Simulation summary

HfCo2OsB2 in #191
functional: DFT-r2SCAN
volume: 10.9 Å³ per atom

Eu8Cl15F in #6
functional: r²SCAN+rVV10
formation energy: -2.91 eV per atom

Zr2TiFe3Si3 in #46, spin polarization neglected
functional: DFT-r2SCAN
volume: 14.0 Å³ per atom

VCr3 in Fm-3m
functional: DFT-r2SCAN
density: 6.70 g/cm³
energy above competing phases: 37 meV/atom
cohesive energy: 3.75 eV/atom
states at Fermi level: 0.61 per eV per atom

Hg3Te2Br2 in #199
functional: HSE06+D3
calculated least direct gap: 2.65 eV
density: 7.89 g/cm³
energy above competing phases: -51 meV/atom
experimental value: band gap 2.7 eV (cubic), density 7.59 g/cm³ (cubic, calculated from X-ray cell)

RbFe2OCl5 in #2
functional: r²SCAN+U
volume: 26.9 Å³ per atom

NiFeF6 in #15
functional: r²SCAN+U
calculated least direct gap: 1.26 eV

YFeGeSi in Cmcm
functional: DFT-r2SCAN
density: 5.99 g/cm³
cohesive energy: 4.91 eV/atom
states at Fermi level: 0.273 per eV per atom

half-Heusler MnCoSb
functional: DFT-r2SCAN
largest atomic moment: 3.68 μB
size of the spin polarisation at Fermi level: 68 %

CeYSc2O6 in Pmc21
functional: r²SCAN+U
remark: the magnetic order is undecided
largest atomic moment: 0.94 μB
magnetisation: 0.09 T
lead of parallel spins over the best other order: 0.0 meV per magnetic atom

V2O3F in #38
functional: r²SCANh
net magnetic moment: 0.50 μB per atom

Li2ZnGeS4 in Pc
functional: r²SCAN+rVV10
formation energy: -1.04 eV per atom

KCrSnO4 in #6
functional: r²SCAN+U
density: 4.40 g/cm³
energy above competing phases: 19 meV/atom

ZrNb2Ni2B4 in #71
functional: DFT-r2SCAN
net magnetic moment: 0.00 μB per atom

Li2OsNbO6 in R3
functional: DFT-r2SCAN
volume: 10.2 Å³ per atom

half-Heusler LiBeAs
functional: DFT-HSE06
net magnetic moment: 0.00 μB per atom

LiCaAg2P2 in #164
functional: DFT-r2SCAN
bulk modulus: 68 GPa

TlBiSbTe2 in #166
functional: r²SCAN+rVV10
calculated least direct gap: 0.34 eV

CoAlF6 in #225
functional: DFT-PBE
net magnetic moment: 0.00 μB per atom

NaTaSe2 in #194
functional: HSEsol
calculated least direct gap: 1.73 eV
calculated band gap with spin-orbit coupling: 0.85 eV
density: 7.68 g/cm³
energy above competing phases: -23 meV/atom

V3TeBr7 in #156
functional: r²SCAN+rVV10
largest atomic moment: 1.93 μB
magnetisation: 0.24 T
lead of parallel spins over the best other order: 10 meV per magnetic atom

NaSmVO4 in #113
functional: r²SCAN+U
remark: 4f moments left out
net magnetic moment: 0.00 μB per atom

PON in #9
functional: DFT-r2SCAN
formation energy: -1.25 eV per atom
experimental value: PON (alloy, I-42d): formation enthalpy -371.7 kJ/mol (298 K, high-temperature solution calorimetry in sodium molybdate melt)

CmNi2GeP in #107
functional: DFT-r2SCAN
density: 10.17 g/cm³
energy above competing phases: -5 meV/atom
cohesive energy: 4.91 eV/atom
states at Fermi level: 0.41 per eV per atom